First-principles data

In₂GaAlP₄ in I-4 was studied in PET-MAD-S 1.6 (machine-learned potential), where its average volume per atom equals 22.9 Å3/atom.
Within DFT-PBEsol, SnSi4O9 in C2 is found to have a lowest zone-center optical phonon frequency (negative if imaginary) of 72.55 cm-1, an average electronic part of the relative permittivity of 3.576 and a zero-frequency electronic refractive index (directional average) of 1.891.
SrMg3Cu2 in P6/mmm (on the lattice of SrMg3Ag2) was studied in DFT-r2SCAN, where its electronic density of states near the Fermi level (within about 0.2 eV) equals 0.498 states/eV per atom, its direction-averaged Drude plasma frequency equals 5.744 eV, its ħω_p,ab equals 5.147 eV, its Drude plasma frequency for light polarized along c equals 6.783 eV, its bulk resistivity × MFP, directional mean equals 12.73 10⁻¹⁶ Ω m² and its ρ0λ within the basal plane equals 14.93 10⁻¹⁶ Ω m².
Ba₃BeN₂S in P4/mmm was studied in DFT-r2SCAN, where its ΔHf equals -1.16 eV/atom.
Experiment gives unstrained CdSe (zincblende, F-43m) a band gap of 1.7 eV (300 K). cubic CdSe in F-43m (uniaxial ε_[110] = +3%, ε⊥ = 0) was studied in N12, where its calculated band gap equals 0.47 eV.
WRuCoNi in Pmmm (biaxial ε∥ = +2%, (001) plane) was studied in DFT-PBEsol, where its electronic density of states near the Fermi level (within about 0.2 eV) equals 0.768 states/eV per atom, its average Fermi velocity equals 2.679 10⁵ m/s, its spin polarization ratio near the Fermi energy equals -29.49 %, its max. atomic spin moment ms equals 0.535 μ_B, its strain energy per atom equals 14.74 meV per atom and its average of the two in-plane principal stresses (tension taken as positive) equals 8.908 GPa.
Within DFT-PBEsol, MgZnO₂ in P-6m2 (at 1.5 GPa) (remark: without LO-TO splitting) is found to have a top zone-centre optical mode of 516 cm-1.
Measurements on unstrained ZnAl2O4 (Fd-3m) find a volume of 9.44 Å³/atom (diffraction). Within rigid-ion Morse (force field), ZnAl₂O₄ spinel in Fd-3m (-0.75% strain applied along the [111] axis) is found to have an average volume per atom of 9.3 Å3/atom.
Within DFT-r2SCAN, WMoIrPt in Pmmm is found to have a ΔHf of -0.28 eV/atom.
Within DFT-PBEsol, Al5P4As in I-4m2 (at 3 GPa) is found to have a lowest zone-center optical phonon frequency (negative if imaginary) of 80.90 cm-1, a direction-averaged lattice contribution to the thermal conductivity at 300 K of 38.13 W/mK, a lattice contribution to the thermal conductivity normal to the c axis at 300 K of 44.09 W/mK and a directionally averaged lattice thermal conductivity at 300 K without isotope scattering of 38.13 W/mK.
K2CdSnS4 in I-42m was studied in DFT-PBEsol, where its Debye temperature from elastic constants equals 223.4 K.
Experiment gives WS2 (R3m) at ambient pressure a volume of 17.74 Å³/atom (diffraction). 3R-WS2 in R3m (at 3 GPa) was studied in GFN1-xTB (tight binding), where its average volume per atom equals 16.2 Å3/atom.
Within DFT (LDA), AgZn₂AlS₄ in I-42m is found to have a hole conductivity effective mass (directional harmonic mean) of 0.508 mₑ.
Cd₂HgSe₃ in P3m1 was studied in DFT-r2SCAN, where its calculated band gap equals 0.30 eV.
Within DFT-r2SCAN, GaB₂N₂P in I-4m2 is found to have an average volume per atom of 9.6 Å3/atom.
RbKH₂ in R3m was studied in DFT-r2SCAN, where its ε(0) equals 7.0.